formula	symmetry	system	functional	remark	formation energy from the elements [eV per atom]	measured
ordered W₀.₅Mo₀.₅SSe	P3m1	-	LAK	doubtful: it includes the strain energy of another functional's geometry	-0.7	-
In3BP2As2	Pm	-	DFT-PBE	-	0.1	-
Ba₂TiSnO₆	P4/mmm	-	DFT-PBE	-	-2.7	-
Zr₂NP	R-3m	-	PET-OMat-S (machine-learned potential)	-	-1.5	-
cubic perovskite RbPbI₃	-	-	DFT (LDA)	-	-1.3	-
In4AlP4As	Imm2	-	DFT (LDA)	-	-0.3	-
In₂NSb	R3m	-	DFT (LDA)	-	0.2	-
Hf₅Si₄N	R-3m	-	MACE-MPA-0 (machine-learned potential)	-	-0.7	-
CdInGaS₄	P222	-	DFT-r2SCAN	-	-0.8	-
Ta₂VCN₂	Amm2	-	DFT-PBE	-	-0.8	-
In₄PBi₃	Amm2	-	MACE-MPA-0 (machine-learned potential)	-	0.0	-
TiZn₂	Fd-3m	-	MACE-MPA-0 (machine-learned potential)	-	-0.2	-
MnSbO₃	R3m	-	RPBE	doubtful: it includes the strain energy of another functional's geometry	-1.4	-
Cr2CN	R-3m	spins ferromagnetic	DFT (LDA)	-	-0.4	-
Sr₃Bi₂O₈	R-3m	-	DFT-r2SCAN	-	-1.9	-
ZrWO4	Pc	-	SCAN	doubtful: it includes the strain energy of another functional's geometry	-2.7	-
Na₂CoV₃O₈	R3c	-	PBE+U	-	-2.2	-
PbSi	I-4m2	-	rSCAN	-	0.6	-
Sc₂Se₂Te	R3m	-	DFT (LDA)	doubtful: it includes the strain energy of another functional's geometry	-1.5	-
CsCl-type TiRu	-	-	vdW-DF-cx	-	-0.7	formation enthalpy -154 kJ/mol, or -0.798 eV per atom (by calorimetry)
Ga₂AlBAs₄	Cm	-	DFT-PBEsol	-	-0.2	-
CsKMnH₆	F-43m	-	PET-OMat-S+D3(BJ) (machine-learned potential)	-	-0.1	-
ordered CoGe₀.₅Si₀.₅	Pmn2₁	-	DFT-PBEsol	-	-0.4	-
ordered HgSe₀.₂Te₀.₈	I-4	-	DFT-PBE	-	-0.3	-
AgCo₂Ni	I4/mmm	-	SevenNet-l3i5 (machine-learned potential)	-	0.3	-
Ni₂InGe	Fm-3m	-	MACE-MPA-0 (machine-learned potential)	-	0.0	-
TaCrCN	R3m	-	SCAN	doubtful: it includes the strain energy of another functional's geometry	-0.7	-
Cr₂PtSe₂Te₄	P3m1	-	optB88-vdW	doubtful: it includes the strain energy of another functional's geometry	-0.3	-
TiVSi4	Amm2	-	SevenNet-0 (machine-learned potential)	-	-0.5	-
Ga₃PAs₂	P6₃mc	-	DFT-PBEsol	-	-0.3	-
WGeSi₂O₈	Pm	-	DFT-PBE	-	-2.1	-
ZrGeO₄	Cmmm	-	SevenNet-0 (machine-learned potential)	-	-2.4	-